With mBEEF, we obtain for the calcium tantalum oxide Ca$_{2}$Ta$_{2}$O$_{7}$ [C2/m] a volume per atom of 16.3 A^3/atom. Measurements on Ca2Ta2O7 (Fd-3m) find a volume of 12.67 Å³/atom (diffraction).

Calculations on HfTiAu$_{2}$ intermetallic [P4mm] with mBEEF yield a volume per atom of 17.6 A^3/atom.

Calculations on InGa2AlSb4 [I-42m] with sX-LDA yield a volume per atom of 29.3 A^3/atom.

With r2SCAN, we obtain for GeSi$_{8}$C [R3m] (+1.5% (10$\bar{1}$0) biaxial strain) a volume per atom of 18.8 A^3/atom.

With r2SCAN, we obtain for the hafnium tantalum carbide Hf$_{3}$TaC$_{4}$ [Cmmm] a volume per atom of 12.1 A^3/atom.

Calculations on KInP$_{2}$S$_{6}$ [Imm2] with r2SCAN yield a volume per atom of 25.8 A^3/atom.

Calculations on the lead lanthanum niobium oxide Pb$_{2}$LaNbO$_{6}$ [I4/m] with PBEsol yield a volume per atom of 15.1 A^3/atom.

Calculations on Pd2Tl3 [P-3m1] (-0.8% biaxial strain in the (10-10) plane) with TM yield a volume per atom of 21.4 A^3/atom.

Calculations on W$_{3}$Fe intermetallic [R$\bar{3}$m] with SOGGA yield a volume per atom of 14.5 A^3/atom.

Calculations on B2 PdCu [Pm$\bar{3}$m] with PET-OMat-S (machine-learned potential) yield a volume per atom of 13.6 A^3/atom. Measurements on PdCu (Pm-3m) find a volume of 13.34 Å³/atom (diffraction).

With HSE03+SOC, we obtain for the tantalum cobalt silicide Ta$_{4}$CoSi [I422] (under uniaxial strain of -1.6% in the [110] direction) a volume per atom of 15.6 A^3/atom.

With PET-MAD-S 1.6+D3(BJ) (machine-learned potential), we obtain for the sodium gallium hydride NaGaH$_{4}$ [Cmcm] a volume per atom of 12.7 A^3/atom. When it is measured, the volume is 13.32 Å³/atom (diffraction).